corundum-type Mg4Ta2O9 (space group P-3c1), -1.5% biaxial strain in the (0001) plane | DFT-HSE06 | volume 10.5 Å³ per atom [experimental value: unstrained Mg4Ta2O9 (P-3c1): volume 10.82 Å³/atom (diffraction)]
Ti4GeC2P (space group P-6m2), +0.5% uniaxial strain along [11-20] | DFT-PBEsol | volume 12.7 Å³ per atom
rhombohedral CoCrO6Sc2 (space group R-3, no. 148) | DFT-PBEsol | volume 9.9 Å³ per atom
beta-zinc pyrophosphate (space group C2/m, no. 12) | DFT-PBEsol | volume 10.8 Å³ per atom [experimental value: Zn2P2O7 (C2/c): volume 10.96 Å³/atom (diffraction)]
monoclinic Al2As2Ga3N3 (space group Cm, no. 8) | SevenNet-l3i5 (machine-learned potential) | volume 15.2 Å³ per atom
tetragonal ordered AlP0.2Sb0.8 (space group I-4, no. 82), 4.5 GPa | PET-MAD-S 1.6 (machine-learned potential) | volume 25.6 Å³ per atom
orthorhombic C2NbZr2 (space group Immm, no. 71) | DFT-PBEsol | volume 14.3 Å³ per atom
Pt3SSe5 (space group P31m) | DFT (LDA) (remark: doubtful: it relaxed to a cell whose proportions differ from the given one's by over 8%) | volume 18.8 Å³ per atom